According to HISS, tetragonal VWMo₂Si₈ (space group P4/mmm, #123) has a lowest q = 0 optical phonon frequency ν_opt (minus sign if imaginary) of 117.5 cm-1.
At the PET-OMAD-S (machine-learned potential) level, tetragonal BaMg₃La₂ (space group P4/mmm, #123) (-4.5% uniaxial strain along [110]) shows a lowest q = 0 optical phonon frequency ν_opt (minus sign if imaginary) of 52.29 cm-1.
According to PET-OMAD-S (machine-learned potential), V2Rh3 (space group Immm) (at 12 GPa) has a lowest q = 0 optical phonon frequency ν_opt (minus sign if imaginary) of 90.93 cm-1.
At the r²SCAN level, rhombohedral Ir₄Sb₄TeSe₃ (space group R3, #146) shows a lowest q = 0 optical phonon frequency ν_opt (minus sign if imaginary) of 99.22 cm-1.
At the r²SCAN level, rhombohedral Ge₂Sn₂S₃Se (space group R3m, #160) (remark: doubtful: it relaxed to a cell whose proportions differ from the given one's by over 8%) shows a lowest q = 0 optical phonon frequency ν_opt (minus sign if imaginary) of 39.88 cm-1.
At the r2SCAN+D3(BJ) level, 2H-tungsten diselenide (-1.5% uniaxial strain along [11-20]) shows a lowest q = 0 optical phonon frequency ν_opt (minus sign if imaginary) of 22.54 cm-1, an orientation-averaged phonon thermal conductivity at room temperature of 40.59 W/m·K, a κph(300 K) perpendicular to the c axis of 59.61 W/m·K, a c-axis κ_lat at room temperature of 2.553 W/m·K and a mean κ_lat of the monoisotopic crystal at room temperature of 43.97 W/m·K. Experimentally, unstrained WSe2 (P63/mmc) has a thermal conductivity of 40 W/(m K) (in the basal plane, 295 K, time-domain thermoreflectance) and a thermal conductivity of 2 W/(m K) (along c, bulk).
At the r²SCAN level, cubic TiMn₂Ga (space group Fm3̄m, #225) (remark: doubtful) shows a lowest q = 0 optical phonon frequency ν_opt (minus sign if imaginary) of 183.2 cm-1.
At the HSE06 level, monoclinic CsLiO₂Cl (space group Cm, #8) shows a lowest q = 0 optical phonon frequency ν_opt (minus sign if imaginary) of 47.45 cm-1.
According to HSE06, monoclinic BaCaBiTaO₆ (space group Cm, #8) has a lowest q = 0 optical phonon frequency ν_opt (minus sign if imaginary) of -58.24 cm-1.
According to rVV10, rhombohedral As₂S₂Te (space group R3m, #160) (on the lattice of Sb2S2Te) has a lowest q = 0 optical phonon frequency ν_opt (minus sign if imaginary) of -132.9 cm-1.
At the r²SCAN level, Ag2ZnSiTe4 (space group I-4) shows a lowest q = 0 optical phonon frequency ν_opt (minus sign if imaginary) of 28.03 cm-1.
According to PET-OMAD-S (machine-learned potential), orthorhombic HfTaNi₄Si₄ (space group Cmmm, #65) (at 20 GPa) has a lowest q = 0 optical phonon frequency ν_opt (minus sign if imaginary) of 90.15 cm-1.
According to r²SCAN, trigonal In₂Al₂PAs₃ (space group P3m1, #156) (+2.4% biaxial strain in the (10-10) plane) has a lowest q = 0 optical phonon frequency ν_opt (minus sign if imaginary) of 44.13 cm-1.
At the SevenNet-0 (machine-learned potential) level, tetragonal InAsO₄ (indium arsenate) (space group I4₁/amd, #141) shows a lowest q = 0 optical phonon frequency ν_opt (minus sign if imaginary) of 70.90 cm-1.
According to AM05, trigonal Sc₆O (space group P3̄1m, #162) has a lowest q = 0 optical phonon frequency ν_opt (minus sign if imaginary) of 152.7 cm-1.
According to PBEsol, CdBr3 (space group C2) has a lowest q = 0 optical phonon frequency ν_opt (minus sign if imaginary) of 23.85 cm-1, an orientationally averaged electronic relative permittivity εr,∞ of 3.804 and a zero-frequency electronic refractive index (directional average) of 1.950.
According to HSE06, tetragonal VIr₂Zn (space group P4/mmm, #123) has a lowest q = 0 optical phonon frequency ν_opt (minus sign if imaginary) of 73.88 cm-1.
At the LDA level, hexagonal yttrium disilicide (+0.8% uniaxial strain along [0001]) shows a lowest q = 0 optical phonon frequency ν_opt (minus sign if imaginary) of 122.1 cm-1.
At the r²SCAN level, C (space group Fd-3m) (-3% biaxial strain in the (110) plane) shows a lowest q = 0 optical phonon frequency ν_opt (minus sign if imaginary) of 1346 cm-1, an orientationally averaged electronic relative permittivity εr,∞ of 5.712 and a zero-frequency electronic refractive index (directional average) of 2.390. Experiment gives unstrained C (Fd-3m) an electronic permittivity of 5.7. Experiment gives unstrained C (diamond, Fd-3m) a refractive index of 2.4 (293 K).
According to r2SCAN+D3(BJ), tetragonal KNaCdSe₂ (space group I4̄m2, #119) (on the lattice of KNaCdTe2) has a lowest q = 0 optical phonon frequency ν_opt (minus sign if imaginary) of -37.59 cm-1, an orientationally averaged electronic relative permittivity εr,∞ of 4.476 and a zero-frequency electronic refractive index (directional average) of 2.116.
According to GFN1-xTB (tight binding), orthorhombic W₂TiMoSe₈ (space group Pmm2, #25) (+0.75% shear strain between [010] and [100]) (remark: doubtful: it relaxed to a cell whose proportions differ from the given one's by over 8%) has a lowest q = 0 optical phonon frequency ν_opt (minus sign if imaginary) of 15.66 cm-1.
At the r²SCAN level, monoclinic MgCuF₄ (space group P2₁/c, #14) shows a lowest q = 0 optical phonon frequency ν_opt (minus sign if imaginary) of 76.19 cm-1.
According to PET-MAD-S 1.6 (machine-learned potential), MoPd2 (space group Immm) has a lowest q = 0 optical phonon frequency ν_opt (minus sign if imaginary) of 134.3 cm-1.
According to PBEsol, cubic Ca₆SnO₈ (space group Fm3̄m, #225) (at 3 GPa) has a lowest q = 0 optical phonon frequency ν_opt (minus sign if imaginary) of 130.2 cm-1, an orientation-averaged phonon thermal conductivity at room temperature of 9.834 W/m·K and a mean κ_lat of the monoisotopic crystal at room temperature of 9.981 W/m·K.